PBEsol run on AlB2-type B2Cr finished: max. atomic spin moment m_s = 0.648 μB; vs experiment: ordered moment 0.5 μB (hexagonal C32 (AlB2-type), single crystal, for Cr, neutron scattering)
r2SCAN run on monoclinic La2LiO6Ru (#12), biaxially strained by -2.4% in the (001) plane finished: max. atomic spin moment m_s = 2.004 μB, strain-induced change in total energy = 11.30 meV atom⁻¹, half-trace of the in-plane stress tensor (compression negative) = -6.209 GPa; vs experiment: unstrained La2LiO6Ru (P21/c): ordered moment 2.2 μB (powder, for Ru, neutron diffraction)
vdW-DF2 run on orthorhombic La2Mn2O5 (#55) finished: max. atomic spin moment m_s = 3.367 μB
r2SCAN run on cubic GaGdO3 (#221), in the unit cell of LaGaO3 finished: max. atomic spin moment m_s = 6.756 μB, median photon energy hν for optical transitions = 7.953 eV
PBEsol+SOC run on Mg2ZrMnN4 (P2/m) finished: max. atomic spin moment m_s = 2.709 μB, magnitude of the largest atomic orbital magnetic moment = 0.016 μB
PBEsol+SOC run on trigonal F6IrNa2 (#162), pressure: 5 GPa finished: max. atomic spin moment m_s = 0.204 μB, magnitude of the largest atomic orbital magnetic moment = 0.405 μB
mTASK run on NiTiO3 (R32), R32 order with 88% unlike pairs (remark: not the ground state) finished: max. atomic spin moment m_s = 1.706 μB; vs experiment: NiTiO3 (R-3): ordered moment 2.25 μB (powder, for Ni, neutron diffraction)
HSE06 run on cubic Ni7W (#225) (remark: doubtful) finished: max. atomic spin moment m_s = 1.167 μB
r2SCAN run on tetragonal O4Rb3Rh (#139), in the unit cell of Cs3RhO4 finished: max. atomic spin moment m_s = 0.935 μB
r2SCAN run on monoclinic BaCo3O6Sr2 (#5) finished: max. atomic spin moment m_s = 2.456 μB
PBEsol run on cubic CrFe2Pd (#225) (remark: not the ground state; doubtful) finished: max. atomic spin moment m_s = 2.199 μB
LDA+U run on trigonal BaNiO2 (#152), magnetic moments in a 120° arrangement finished: max. atomic spin moment m_s = 1.528 μB, energy relative to the FM-initialized state = 14.77 meV per Ni atom
AM05 run on tetragonal Ca2N2Ni (#139), applied [001]–[110] shear of +2.4% finished: max. atomic spin moment m_s = 0.935 μB
MS-PBEl run on NiTa2F12 (P-1) finished: max. atomic spin moment m_s = 1.778 μB
HSE06 run on rhombohedral MgMn4S3Se2 (#160) (remark: not the ground state) finished: max. atomic spin moment m_s = 4.603 μB
HSE06 run on rhombohedral CuF6Gd (#166), in the unit cell of LaCuF6 finished: max. atomic spin moment m_s = 6.851 μB